Re2O4Cl5 [P1] by rev-vdW-DF2 (remark: doubtful) → harmonic average of the effective mass of holes over crystal directions 6.301 m0
beta-MnO2 [P42/mnm] by MACE-MPA-0 (machine-learned potential) → cell volume per atom 9.8 Å³/atom; vs experimental value: volume 9.26 Å³/atom (diffraction)
AlGaAs2 [P-3m1] by optB88-vdW → lowest optical-branch frequency at the BZ center (negative for an imaginary mode) 63.56 cm^-1
cubic perovskite AlLaO3, +2.4% equibiaxial strain in (001) by GGA-PBE → electron band mass 0.55 m0
SiGe [Pmma], -1.6% strain applied along the [001] axis by GGA-PBEsol (remark: without LO-TO splitting) → maximum zone-center phonon frequency (no LO-TO splitting) 484 cm^-1; vs experimental value: Si0.5Ge0.5 (diamond-type random alloy, Fd-3m): highest zone-centre phonon 490 cm⁻¹ (film, 300 K, Raman scattering)
InB4As5 [R3m] by LDA → formation energy from the elements 0.07 eV atom⁻¹
SnCuO2 [Imma], +1% equibiaxial strain in (100) by GGA-PBEsol → magnetic moment per atom 0.08 Bohr magnetons per atom
GeSi5N8 [I-4], +3% equibiaxial strain in (100) by r²SCAN → low-frequency dielectric constant 9.4